According to PET-OMAD-S (machine-learned potential), LaIn2Al (P4/mmm) has a frequency of the lowest Γ-point optical mode (negative values denote imaginary frequencies) of 80.84 cm⁻¹.
According to PBEsol, MoV4Zr (F-43m, #216) has a polycrystalline longitudinal elastic wave velocity vl of 5.557 km/s, a transverse elastic wave velocity in the polycrystal of 1.916 km/s and a Debye temperature from elastic constants of 263.7 K.
According to BLYP+D3, KCsBr2 (R-3m, #166) (at 2 GPa) has a frequency of the lowest Γ-point optical mode (negative values denote imaginary frequencies) of 64.53 cm⁻¹.
At the HSE06 level, In2RhPt (P4/mmm, #123) shows a formation energy from the elements of -0.6 eV per atom.
At the r2SCAN+rVV10 level, IrGe (P4/nmm) shows a calculated energy band gap of 0.0 eV. In experiments on IrGe (Pnma), the band gap is 0 eV (a metal, no gap).
According to vdW-DF2, MoZrSe4 (Pmmn, #59) (remark: doubtful: it includes the strain energy of another functional's geometry) has a formation energy from the elements of -0.7 eV per atom.
At the PET-OMat-S (machine-learned potential) level, Sc4PSb3 (Cmmm, #65) shows a formation energy from the elements of -1.0 eV per atom.
At the PBEsol level, Al2InMn (I4/mmm, #139) shows a net magnetic moment μ of 0.5 μB per atom.
At the HSE06 level, Zn2CdMg2O5 (I-4m2, #119) shows an average volume per atom of 13 Å^3/atom.
According to PBEsol, AlGa4P2As3 (R3m, #160) (ε_biax = +3% in the (0001) plane) has a frequency of the lowest Γ-point optical mode (negative values denote imaginary frequencies) of 45.68 cm⁻¹.
According to PET-OMat-S (machine-learned potential), ScLaCa2 (P4mm, #99) has a formation energy from the elements of 0.1 eV per atom.
At the r2SCAN level, VPd2Pt (P4/mmm) (-2.4% biaxial strain in the (100) plane, other dimensions held) shows a net magnetic moment μ of 0.3 μB per atom.
According to r2SCAN, IrV2C (R3m, #160) (under uniaxial strain of +1% in the [11-20] direction, other dimensions fixed) has a near-Fermi-level density of states (DOS, window half-width ≈ 0.2 eV) of 0.513 states/eV per atom, an average vF of 3.138 10⁵ m/s, an elastic strain energy of 1.868 meV atom⁻¹ and a longitudinal stress in uniaxial tension (+) or compression (−) of 4.933 GPa.
According to LDA, SnCdGe2O6 (R3, #146) (remark: doubtful: it relaxed to a cell whose proportions differ from the given one's by over 8%) has an average volume per atom of 12 Å^3/atom.
At the LDA level, MoTi2 (I4/mmm, #139) shows a formation energy from the elements of -0.1 eV per atom.
According to BLYP, MgBa2S2Cl2 (I4/mmm, #139) has an average volume per atom of 30 Å^3/atom.
According to LDA, Ti2S4Br3Cl (P1, #1) (remark: doubtful: it includes the strain energy of another functional's geometry) has a formation energy from the elements of -1.3 eV per atom.
According to SCAN, Cu3V (Pm-3m, #221) has a near-Fermi-level density of states (DOS, window half-width ≈ 0.2 eV) of 0.584 states/eV per atom, an average vF of 3.699 10⁵ m/s, a spin polarization around the Fermi energy of 2.10 % and a maximum spin magnetic moment on a single atom of 2.303 μ_B.
At the PBEsol level, AuAlO2 (Pna21) (remark: doubtful) shows an average ε∞ of 4.767 and a directionally averaged long-wavelength refractive index of 2.183.
At the PBEsol level, Sc2TiSiC (P4/mmm) (on the lattice of Sc2TiGaC) shows a near-Fermi-level density of states (DOS, window half-width ≈ 0.2 eV) of 0.663 states/eV per atom.
At the PBEsol level, Ga2In2N3As (P3m1, #156) shows a formation energy from the elements of -0.1 eV per atom.
At the PBEsol level, ZnCuAuTi (F-43m, #216) shows a frequency of the lowest Γ-point optical mode (negative values denote imaginary frequencies) of 110.0 cm⁻¹.
At the HSE06 level, MnV2 (I4/mmm, #139) (ε_biax = -1.5% in the (110) plane) shows a calculated energy band gap of 0.0 eV.
At the r2SCAN level, AgLi4Cl5 (R3m, #160) (ε_[1-100] = +1%, uniaxial) (remark: without LO-TO splitting) shows an ω_max(Γ) of 426 cm⁻¹.
According to HSE06, Ca2ZrMnO6 (Fm-3m) (on the lattice of Sr2ZrMnO6) (remark: without LO-TO splitting) has an ω_max(Γ) of 848 cm⁻¹.
At the r2SCAN level, Ga3CuSc2 (Pmm2, #25) shows a cell length a of 3.272 angstrom, a b of 4.247 angstrom, a c of 7.346 angstrom, a ρ of 5.900 g/cm^3, a nearest-neighbor distance averaged over all atoms of 2.580 angstrom and an average distance between Cu and its 3 nearest neighbours of 2.401 angstrom.
According to DD-r2SCANH+SOC, CaSbO2Cl (P2_1/m, #11) (ε_biax = +1% in the (001) plane) has a calculated energy band gap of 5.5 eV.
According to PBEsol, GaSi5 (P-3m1, #164) has a near-Fermi-level density of states (DOS, window half-width ≈ 0.2 eV) of 0.444 states/eV per atom, an isotropically averaged Drude plasma energy of 13.44 eV, an intraband plasma energy for polarisation parallel to the basal plane of 14.04 eV, a c-axis Drude plasma frequency of 12.15 eV, a direction-averaged resistivity scaling figure of merit (ρ0λ) of 4.362 10⁻¹⁶ Ω m² and an in-plane ρ0 × λ (⊥ c) of 4.044 10⁻¹⁶ Ω m².
According to r2SCAN, TiTaCo2Si2 (Amm2) has a cell length a of 3.827 angstrom, a b of 3.208 angstrom, a c of 12.66 angstrom, a ρ of 8.606 g/cm^3, a nearest-neighbor distance averaged over all atoms of 2.427 angstrom and a minimum first-shell distance around Co of 2.359 angstrom.
According to HSE06, ZnCuYLa (F-43m, #216) has a K0 of 56 GPa.
At the r2SCAN level, Al3Ni2Mo (P4/mmm, #123) shows a ρ of 6.331 g/cm^3, a nearest-neighbor distance averaged over all atoms of 2.519 angstrom, a cell length a of 2.764 angstrom, a c of 10.10 angstrom and a Mo-site bond length averaged over the 12 nearest neighbours of 2.800 angstrom.
According to MACE-MPA-0+D3(BJ) (machine-learned potential), Sr2InNbO6 (Fm-3m) has an average volume per atom of 14 Å^3/atom. In the lab, Sr2InNbO6 (P21/c) shows a volume of 13.36 Å³/atom (diffraction).